When the lithium copper antimonide Li2CuSb (F-43m) is calculated with DFT-PBE, the heat of formation is -0.43 eV/atom.
When HfNb2CN2 (I4/mmm) is calculated with PET-OMat-S (machine-learned potential), the heat of formation is -1.02 eV/atom.
When ordered Sn0.25Ge0.75Se0.5S0.5 (Pm) ((2,2) superlattice) is calculated with DFT-PBEsol, the heat of formation is -0.29 eV/atom.
We ran DFT-r2SCAN on ordered Al0.5Ga0.5N (P-4m2) ((4,4) superlattice) and found that its ρ is 4.752 g/cm^3, its ⟨dNN⟩ is 1.916 Å, its length of lattice vector a is 3.137 Å, its cell parameter along the c axis is 17.71 Å, its average bond length from Al to its 4 closest atoms is 1.899 Å and its average bond length from Ga to its 4 closest atoms is 1.941 Å.
We ran DFT-PBE on HfCrCN (P3m1) (remark: not the ground state) and found that its DOS near EF (about ±0.4 eV) is 0.568 states/eV per atom, its spin polarization P close to the Fermi level is 52.18 % and its maximum spin magnetic moment on a single atom is 2.096 μ_B.
When Al2InN2Sb (Imm2) is calculated with DFT-PBEsol, the DOS near EF (about ±0.4 eV) is 0.179 states/eV per atom.
We ran MACE-MPA-0 (machine-learned potential) on ordered Ta0.5Nb0.5N (Pmm2) ((4,4) superlattice) and found that its V/N is 10.9 Å³/atom.
We ran DFT-PBE on ordered PbSnSe0.5S0.5Te (P4/mmm) ((1,1) superlattice) (remark: doubtful: it includes the strain energy of another functional's geometry) and found that its heat of formation is -0.31 eV/atom.
We ran LAK on Zn2Co2O2TeSe (P3m1) ((1,1) superlattice) and found that its spin polarization P close to the Fermi level is -67.17 % and its maximum spin magnetic moment on a single atom is 2.544 μ_B.
When the aluminum indium gallium phosphide AlInGaP3 (Pm) ((1,1) superlattice) is calculated with GFN1-xTB (tight binding), the V/N is 23.1 Å³/atom.
When ordered ZrTa0.5Nb0.5N2 (P2_1/m) ((2,2) superlattice) is calculated with DFT-r2SCAN, the V/N is 11.3 Å³/atom.
When FeMnPdNi (Pmmm) is calculated with LDA (VWN), the DOS near EF (about ±0.4 eV) is 1.306 states/eV per atom, the spin polarization P close to the Fermi level is -5.03 % and the maximum spin magnetic moment on a single atom is 2.994 μ_B.
When hexagonal cadmium(II) telluride is calculated with MACE-MPA-0 (machine-learned potential), the V/N is 36.9 Å³/atom. When CdTe (F-43m) is measured, the volume is 34.01 Å³/atom (diffraction).
We ran PBE+D3(BJ) on MoNbSe2S2 (Pm) ((2,2) superlattice) and found that its V/N is 18.8 Å³/atom.
We ran SCAN on a nanosheet of GeC (germanium carbide) (bilayer, 180° twist, C above a hollow site) and found that its conduction band minimum below the vacuum level is 3.85 eV.
When BaSrPt2As2 (P-6m2) (2 + 2 superlattice) is calculated with DFT (LDA), the ρ is 8.914 g/cm^3, the ⟨dNN⟩ is 2.743 Å, the length of lattice vector a is 4.241 Å, the cell parameter along the c axis is 18.29 Å, the average bond length from Sr to its 12 closest atoms is 3.283 Å and the average bond length from Ba to its 12 closest atoms is 3.419 Å.
We ran DFT-PBE on intermetallic IrPd (P4/mmm) ((1,1) superlattice) (remark: doubtful: it includes the strain energy of another functional's geometry) and found that its heat of formation is 0.21 eV/atom.
When ordered Mg0.5Cd0.5SiAsP (P-4) ((2,2) superlattice) is calculated with DFT-r2SCAN, the V/N is 22.3 Å³/atom.
When a nanosheet of InTe (indium(II) telluride) (two stacked monolayers, same orientation, tellurium over hollow sites) is calculated with LDA (VWN), the calculated electronic band gap is 0.88 eV.
We ran PET-OMat-S (machine-learned potential) on CdHgSSe (R3m) and found that its heat of formation is -0.38 eV/atom.
We ran DFT-HSE06 on Cd2MnNiO4 (P3m1) (2 + 2 superlattice) (remark: not the ground state) and found that its calculated electronic band gap is 0.00 eV.
When a sheet of InGaS2 (two layers, turned 180°, S over S) is calculated with r2SCAN+D3(BJ) (remark: doubtful), the ionization potential is 6.73 eV.
When CoNiCu2 (P3m1) is calculated with PET-OMat-S (machine-learned potential), the heat of formation is 0.05 eV/atom.
When ordered PdNiSe0.5S0.5Te (P3m1) ((1,1) superlattice) is calculated with rSCAN (remark: doubtful: it includes the strain energy of another functional's geometry), the heat of formation is -0.22 eV/atom.